Calculated properties

1. tetragonal SrBaHf₂O₆ in P4/mmm: PBE frequency of the lowest Γ-point optical mode (negative values denote imaginary frequencies) 40.79 cm⁻¹
2. GaBAsSb in Pmm2: r2SCAN N(E) within ~0.2 eV of EF 0.028 states/eV per atom
3. tetragonal Cd₂Zn₃O₅ in I4̄m2: PBEsol formation energy from the elements -1.3 eV/atom
4. trigonal TiMoN₂ in P3m1: PET-OMat-S (machine-learned potential) (remark: without LO-TO splitting) highest-frequency Γ mode without LO–TO splitting 615 cm⁻¹
5. Pt2SSe3, sheet, -2% biaxial strain in its plane: PBE (remark: doubtful) CBM depth below vacuum 4.1 eV
6. rhombohedral Ti₈C₅ in R3̄m: PBE V/N 12 Å3/atom
7. Sc4Al3N7 in Immm, +1.2% biaxial strain in the (001) plane: MACE-MPA-0 (machine-learned potential) V/N 10 Å3/atom
8. CdZnSnO4 in Imma, -4.5% uniaxial strain along [100]: PBEsol strain energy 10.14 meV/atom, uniaxial normal stress (compression negative) -5.500 GPa
9. trigonal CaCdZnSb₂ in P3m1, -2% (0001) biaxial strain: rSCAN computed smallest valence-to-conduction band gap at the same k-point 0.598 eV
10. rhombohedral BaCo₂SbAsO₈ in R3: MACE-MPA-0 (machine-learned potential) frequency of the lowest Γ-point optical mode (negative values denote imaginary frequencies) 43.83 cm⁻¹
11. zinc-blende BN: PBE0@PBE computed smallest valence-to-conduction band gap at the same k-point 11.34 eV [experiment: BN (hexagonal (layered), P63/mmc): smallest direct gap = 6.42 eV (film, 300 K, photocurrent excitation spectroscopy)]
12. B20 CoSi, -1% (001) biaxial strain: PBEsol strain energy 3.111 meV/atom, mean in-plane normal stress in the tension-positive convention -4.654 GPa